Calculated properties

Compound; Space group; System; Theory; Result; measured
molybdenum; -; -; DFT-LDA; "ν_VRH 0.309; longitudinal wave velocity of the polycrystalline aggregate 6.576 km s⁻¹; speed of sound (shear waves, polycrystal) 3.457 km s⁻¹; θ_D^el 466.8 K"; Poisson's ratio = 0.31 (polycrystal, arc-cast), longitudinal speed of sound = 6.29 km/s (293 K), transverse speed of sound = 3350 m/s, or 3.35 km/s (298 K), Debye temperature = 460 K (calorimetric, low-temperature specific heat)
cubic Al1 Ir1 Ru1 Zr1; F4̄3m, No. 216; (110) surface, 8.8 Å film; SG4; surface energy γ 2.50 J/m2; -
monoclinic Ag3 Ga1 In2 Se6; C2, No. 5; -; PET-OMat-S (machine-learned potential); compression modulus 46 GPa; -
MnCrAlO₄ spinel; Imma, No. 74; -; PBEsol+DMFT; "largest screened d-shell local moment in the paramagnetic phase 4.814 Bohr magnetons; largest instantaneous d-electron local moment 4.833 Bohr magnetons"; -